Calculated properties

PET-MAD-S 1.6 (machine-learned potential) predicts that tetragonal PtMgSrGe2 (I-4m2) has a volume of 20.5 Å^3/atom.
DFT-LDA gives tetragonal ZnCdGe2As4 (I-4) a volume of 23.0 Å^3/atom.
HSEsol gives orthorhombic MoTi2Ge2Si4 (C222) a volume of 13.9 Å^3/atom.
vdW-DF-C09 gives cubic BiK3Te4 (I-43m) a volume of 35.7 Å^3/atom.
DFT-LDA gives hexagonal Au2Pd3Sr (P6/mmm) a volume of 18.6 Å^3/atom.
DFT (PBEsol) gives rhombohedral Sr2AsI (R-3m) a volume of 34.6 Å^3/atom.
PET-OMAD-S (machine-learned potential) predicts that orthorhombic BeCaBaN2 (Cmcm) has a volume of 17.3 Å^3/atom.
r2SCAN meta-GGA predicts that monoclinic GaIn2Cd3P3Se3 (Cm) (at 1 GPa) has a volume of 25.6 Å^3/atom.
rVV10 predicts that trigonal SnHf2S3Se3 (P3m1) (biaxially strained by -1.5% in the (0001) plane) has a volume of 24.0 Å^3/atom.
DFT (PBEsol) gives monoclinic Al3InN2P2 (Cm) a volume of 15.7 Å^3/atom.
MS-PBEl predicts that rock-salt MgS (Fm-3m) has a volume of 17.9 Å^3/atom. Experiment gives it a volume of 17.61 Å³/atom (diffraction).
DFT (PBEsol) predicts that tetragonal AlAu2 (I4/mcm) has a volume of 17.6 Å^3/atom.
SevenNet-0 (machine-learned potential) gives hexagonal ZrSe (P63/mmc) a volume of 20.5 Å^3/atom.
B3LYP predicts that orthorhombic Ga4In2PAs5 (Pmm2) has a volume of 25.3 Å^3/atom.
r2SCAN meta-GGA predicts that orthorhombic AgSbSe3 (Cmcm) has a volume of 25.2 Å^3/atom.
r2SCAN meta-GGA predicts that monoclinic SrBa2TeS2 (Cm) has a volume of 34.7 Å^3/atom.
rVV10 predicts that hexagonal InFrTe2 (P63/mmc) has a volume of 39.8 Å^3/atom.
HSE06 hybrid DFT predicts that tetragonal Tl2AgAsTe2 (I-4m2) has a volume of 33.6 Å^3/atom.
r2SCAN meta-GGA predicts that AcZn2PAs4 (I-42m) has a volume of 23.5 Å^3/atom.
DFT-LDA predicts that cubic Sc3MgO (Pm-3m) has a volume of 17.0 Å^3/atom.
BEEF-vdW gives orthorhombic ZnSrBa2 (Cmm2) a volume of 46.6 Å^3/atom.
DFT-LDA predicts that trigonal Ag2RbCsTe2 (P-3m1) has a volume of 32.9 Å^3/atom.
r2SCAN+rVV10 predicts that hexagonal Cu6AuGe (P-6m2) has a volume of 12.7 Å^3/atom.
r2SCAN+SOC predicts that monoclinic GaLa4PS2 (P2/m) has a volume of 27.7 Å^3/atom.
DFT (PBEsol) predicts that trigonal GaB2NSb2 (P3m1) has a volume of 16.1 Å^3/atom.
HSE06 hybrid DFT gives rhombohedral Ru3Ti2P2 (R3m) a volume of 13.9 Å^3/atom.
sX-LDA gives tetragonal SnPbSe2 (P4/mmm) (biaxially strained by -0.8% in the (001) plane) a volume of 26.9 Å^3/atom.
DFT (PBEsol) predicts that tetragonal barium molybdate (biaxially strained by +0.75% in the (001) plane) has a volume of 16.5 Å^3/atom. Experiment gives unstrained BaMoO4 (I41/a) a volume of 16.67 Å³/atom (298 K, diffraction).
DFT (PBEsol) gives Cd2Sn3O8 (C2/m) a volume of 13.6 Å^3/atom.
DFT (PBEsol) predicts that tetragonal SnNiCdSe4 (I-4) (remark: not the ground state) has a volume of 25.3 Å^3/atom.
r2SCAN meta-GGA predicts that monoclinic Lu3YB4 (Cm) has a volume of 17.0 Å^3/atom.
DFT (PBEsol) predicts that monoclinic lead metaniobate (C2/m) has a volume of 14.7 Å^3/atom. In the lab, PbNb2O6 (R3m) shows a volume of 13.62 Å³/atom (diffraction).